Al$_{3}$O$_{3}$N (R$\bar{3}$m, No. 166)
functional: r2SCAN
computed band gap: 5.0 eV

GaZn$_{3}$AgS$_{5}$ (P1, No. 1), Sn incorporated on the Ga sublattice (Sn$_\text{Ga}$)
functional: r2SCAN, against HSE06's band edges
defect's donor level, below the conduction-band bottom: 0.82 eV
defect's acceptor level, above the valence-band top: 2.20 eV
defect's deepest level, from the nearer band edge: 0.82 eV

GaSc$_{3}$ (P6$_{3}$/mmc, No. 194)
functional: r2SCAN
elongation of the equilibrium shape: 1.06
flatness of the equilibrium shape: 1
mean surface energy of the equilibrium shape: 1.287 J/m²
formation energy of a 5 nm particle: -0.168 eV per atom
sphericity of the equilibrium shape: 0.96

Cu3SbSe4 (I-42m), (102) surface
functional: r2SCAN
adsorption energy of whole H2O in r2SCAN: -0.45 eV

Ta2Be3 (Cmcm)
functional: r2SCAN
shear modulus: 135 GPa
Young's modulus: 325 GPa

Zn$_{7}$P$_{10}$ (Fdd2, No. 43)
functional: a learned potential, on slabs that it relaxed and DFT didn't
mean surface energy of the equilibrium shape, from slabs that a learned potential relaxed and DFT didn't: 0.86 J/m²
share of the equilibrium shape on its main form of face, from slabs that a learned potential relaxed and DFT didn't: 42 %
flatness of the equilibrium shape, from slabs that a learned potential relaxed and DFT didn't: 1.133
elongation of the equilibrium shape, from slabs that a learned potential relaxed and DFT didn't: 1.21
sphericity of the equilibrium shape, from slabs that a learned potential relaxed and DFT didn't: 0.93

1T-niobium disulfide
functional: r2SCAN+rVV10
energy of formation: -1.2 eV per atom
measured: NbS2 (phase not stated): formation enthalpy -356 kJ/mol (298.15 K)

GaOF(010) surface (Cmmm, No. 65)
functional: r2SCAN
surface energy: 0.3 J/m²

ZrZnGa2 (P4/mmm), (111) surface
functional: r2SCAN
surface energy: 1.3 J/m²

Ir$_{7}$Mn$_{4}$Ge$_{6}$ (Im$\bar{3}$m, No. 229)
functional: r2SCAN
energy of formation: -0.4 eV per atom

praseodymium gallate (PrGaO$_{3}$) (Pnma, No. 62)
functional: HSE06
remark: without spin-orbit coupling
complexity factor of the electrons in HSE06: 1
electron mass in HSE06, in the lightest direction: 0.37 mₑ
electron mass in HSE06, in the heaviest direction: 0.52 mₑ
least vertical distance from the electrons' band to the next, near its edge, in HSE06: 0.57 eV
assured complexity factor of the electrons in HSE06: 1
assured density-of-states mass of the electrons in HSE06: 0.44 mₑ

SnRhMg$_{3}$(021) surface (Cmcm, No. 63)
functional: r2SCAN
surface energy: 1.0 J/m²

InRb$_{2}$Ge$_{4}$As$_{7}$(100) surface (Cm, No. 8)
functional: r2SCAN
surface energy: 0.1 J/m²

Bi$_{2}$Pd$_{2}$Ba (P2$_{1}$/m, No. 11)
functional: r2SCAN+rVV10
density: 9.78 g/cm³
energy above competing phases: -54 meV/atom
cohesive energy: 3.93 eV/atom
states at Fermi level: 0.48 per eV per atom

GaCr$_{5}$(010) surface (Cmmm, No. 65)
functional: RPBE
adsorption energy of H by RPBE: -0.26 eV
adsorption energy of CH3 by RPBE: 0.10 eV
adsorption energy of H less that of CH3 by RPBE: -0.36 eV

Cd2Sn2AsP3 (C2)
functional: r2SCAN
density: 5.00 g/cm³
energy above competing phases: 2 meV/atom
cohesive energy: 2.89 eV/atom

Mg2SnGeP4 (I-4), Fe on Sn's site
functional: the study of a defect (r2SCAN, against HSE06's band edges)
defect's formation energy in mid-gap, under the growth that favours it: 2.09 eV
defect's formation energy in mid-gap on its cheapest site, under the growth that favours it: 2.09 eV

Al$_{2}$Ag$_{2}$TeS$_{3}$ (C2, No. 5)
functional: r2SCAN
energy of formation: -0.8 eV per atom

GaHf3N2 (P63/mmc), (10-10) surface
functional: r2SCAN
adsorption energy of O by r2SCAN: -2.42 eV

6R-CaSi2 (R-3m), (01-15) surface
functional: r2SCAN+rVV10
surface energy: 1.1 J/m²

Pb$_{4}$AgBa (Cmcm, No. 63)
functional: r2SCAN
density: 9.61 g/cm³
energy above competing phases: 35 meV/atom
cohesive energy: 2.98 eV/atom
states at Fermi level: 0.47 per eV per atom

α-aluminum arsenate
functional: r2SCAN+rVV10
bulk modulus: 38 GPa
measured: bulk modulus 36 GPa (trigonal)

Ga$_{4}$Cu$_{3}$AgSe$_{8}$ (P1, No. 1)
functional: r2SCAN+rVV10
energy of formation: -0.5 eV per atom

SnCdAg$_{2}$Se$_{3}$S (Cm, No. 8)
functional: r2SCAN+rVV10
volume: 27 Å³ per atom

OsInO$_{4}$ (P2$_{1}$/c, No. 14)
functional: r2SCAN
energy of formation: -1.4 eV per atom

vanthoffite Na$_{6}$FeS$_{4}$O$_{16}$
functional: r2SCAN+rVV10, with faces that a learned potential relaxed and DFT didn't
formation energy of a 5 nm particle, from slabs that a learned potential relaxed and DFT didn't: -1.857 eV per atom

delta-strontium metasilicate
functional: an estimate of Ce³⁺'s light (r2SCAN+U ΔSCF and a learned potential's force constants)
estimated Stokes shift of Ce³⁺: 0.23 eV
estimated width of each of Ce³⁺'s two emission bands at 300 K: 197 meV

TiPtSi (Pnma), interstitial Cl
functional: r2SCAN
binding energy of one added Cl atom: -4.53 eV
volume that one added Cl atom takes up: 20.6 Å³
change of the cell's net moment with one Cl atom added: 0.00 μB

YbNaSe$_{2}$ (R$\bar{3}$m, No. 166)
functional: r2SCAN+rVV10
energy of formation: -1.8 eV per atom

Mo$_{3}$Nd$_{2}$O$_{12}$ (C2/c, No. 15)
functional: HSE06
remark: 4f levels left out
computed band gap: 5.0 eV

N2O4 (Im-3)
functional: r2SCAN+rVV10
volume: 17 Å³ per atom
measured: N2O4 (P21/c): volume 13.54 Å³/atom (228 K, diffraction)

TaZn$_{16}$Si$_{15}$O$_{48}$ (P1, No. 1)
functional: r2SCAN
energy of formation: -2.4 eV per atom